{"compound": "G-phase Zr₆Co₇Al₁₆", "method": "r2SCAN+DMFT at 600 K with a fixed double counting", "magnetic ions' share of the states at the poorer edge of the gap by DMFT, taken as 0 if there is no gap or a wide band sets it [%]": 0.00}
{"compound": "orthorhombic distrontium silicide", "method": "r²SCAN", "net magnetic moment [μB/atom]": 0.00}
{"compound": "ScIrO4", "space_group": "P21/c", "method": "r2SCAN+DMFT at 600 K", "magnetic ions' share of the states at the poorer edge of the gap by DMFT, taken as 0 if there is no gap or a wide band sets it [%]": 0.00}
{"compound": "monoclinic Y₂V₃O₉", "space_group": "P2₁, monoclinic", "method": "r2SCAN+U", "swelling on filling with Li [%]": 0.3, "mean voltage on filling with Li [V]": 3.02, "energy above rivals once filled with Li [meV per atom]": 76, "Li atoms taken up per formula unit": 0.5, "mean binding energy of Li in the voids [eV]": 3.02}
{"compound": "BaSnS3", "space_group": "Pnma", "method": "HSE", "volume [Å³/atom]": 24.7}
{"compound": "kyawthuite (bismuth antimonate)", "method": "r²SCAN", "volume [Å³/atom]": 13.1, "observed": "volume 12.86 Å³/atom (293 K, diffraction)"}
{"compound": "orthorhombic ordered Sr₀.₂₅Ca₀.₇₅O", "space_group": "Cmmm, orthorhombic", "method": "r2SCANh", "calculated least direct gap [eV]": 4.87, "density [g/cm³]": 3.87, "energy above competing phases [meV/atom]": 29}
{"compound": "L21 Co₂MnSb", "method": "the RPA on formation and cohesion (on r2SCAN's orbitals)", "remark": "from ferromagnetic hcp Co and α-Mn", "formation energy by the RPA [eV per atom]": -0.125}
{"compound": "orthorhombic Ba₄MgSi₂N₆", "space_group": "Fddd, orthorhombic", "method": "r2SCAN+rVV10", "net magnetic moment [μB/atom]": 0.00}
{"compound": "KBiP2S6", "space_group": "P21", "system": "(101) surface", "method": "r2SCAN+rVV10", "ionization energy [eV]": 5.78}
{"compound": "orthorhombic CoAsS (cobalt arsenic sulfide)", "space_group": "Pmn2₁, orthorhombic", "method": "r²SCAN", "volume [Å³/atom]": 14.8, "observed": "CoAsS (Pca21): volume 14.49 Å³/atom (diffraction)"}
{"compound": "monoclinic Rb₄As₂S₅", "space_group": "Cm, monoclinic", "method": "r2SCANh", "mass that the first step takes up as O2 [%]": 2.0}
{"compound": "rocksalt manganese(II) telluride", "space_group": "Fm3̄m, cubic", "method": "r²SCAN", "formation energy [eV/atom]": -0.52, "observed": "MnTe (P63/mmc): formation enthalpy -26.6 kcal/mol (298 K, calorimetry)"}
{"compound": "monoclinic Ca₂IrGe₂", "space_group": "C2/m, monoclinic", "method": "r²SCAN", "formation energy [eV/atom]": -0.76}
{"compound": "tetragonal SrIr₄B₄", "space_group": "P4₂/n, tetragonal", "method": "GGA-PBEsol", "formation energy [eV/atom]": -0.47}
{"compound": "rhombohedral Ca₃(AsO₄)₂ (tricalcium arsenate)", "space_group": "R3̄m, rhombohedral", "system": "(112̄3) facet", "method": "r2SCAN+rVV10", "ionization energy [eV]": 6.62}
{"compound": "alpha-gallia", "space_group": "R3̄c, rhombohedral", "method": "GW (G0W0 from r2SCAN)", "calculated band gap [eV]": 5.24, "observed": "band gap 5.1 eV (α, corundum)"}
{"compound": "Cs2CeCl6", "space_group": "P-3m1", "method": "HSE", "calculated band gap [eV]": 3.21}
{"compound": "trigonal TmCoI", "space_group": "P3̄m1, trigonal", "method": "r2SCAN+rVV10", "remark": "4f moments left out", "net moment of a free layer [μB per nm²]": 16.5}
{"compound": "Ca2Al3Si", "space_group": "P6/mmm", "method": "r²SCAN", "calculated band gap [eV]": 0.00}
{"compound": "orthorhombic Ge₃Se₄", "space_group": "P2₁2₁2₁, orthorhombic", "system": "start: HSE06", "method": "GW (G0W0 from HSE06)", "calculated band gap [eV]": 1.29}
{"compound": "tetragonal MgBeS₂", "space_group": "I4̄2d, tetragonal", "method": "r²SCAN", "calculated band gap [eV]": 3.66}
{"compound": "Ta2Ga5", "space_group": "P4/mbm", "method": "r²SCAN", "calculated band gap [eV]": 0.00}
{"compound": "KNa4Cl5", "space_group": "C2/m", "method": "r2SCAN+rVV10", "volume [Å³/atom]": 23.3}
{"compound": "rhombohedral Ru₅ZnSi₄ (0001) surface", "space_group": "R3̄m, rhombohedral", "method": "r²SCAN", "work function [eV]": 4.31}
{"compound": "MgCd", "space_group": "Pmma", "method": "r²SCAN", "volume [Å³/atom]": 20.9, "observed": "volume 21.31 Å³/atom (diffraction)"}
{"compound": "hexagonal Ti₃CS", "space_group": "P6₃mc, hexagonal", "method": "r²SCAN", "density [g/cm³]": 4.55, "energy above competing phases [meV/atom]": 97, "cohesive energy [eV/atom]": 6.00, "states at Fermi level [per eV per atom]": 0.57}
{"compound": "rhombohedral InSnTe", "space_group": "R3̄m, rhombohedral", "method": "r2SCAN+rVV10", "net magnetic moment [μB/atom]": 0.00}
{"compound": "orthorhombic ScMn₂BC (0 1 0) surface", "space_group": "Cmcm, orthorhombic", "method": "r²SCAN", "surface energy [J/m2]": 2.06}
{"compound": "chalcopyrite ZnGeP2", "space_group": "I-42d", "method": "r2SCAN+rVV10", "shear modulus [GPa]": 55, "Young's modulus [GPa]": 137}
{"compound": "tetragonal Ti₅VFe₄", "space_group": "P4/mmm, tetragonal", "method": "r²SCAN", "volume [Å³/atom]": 13.3}
{"compound": "tetragonal Na₂SrSiS₄ (3 1 0) surface", "space_group": "I4̄2m, tetragonal", "method": "r²SCAN", "remark": "perhaps lowered by a distortion", "surface energy [J/m2]": 0.51}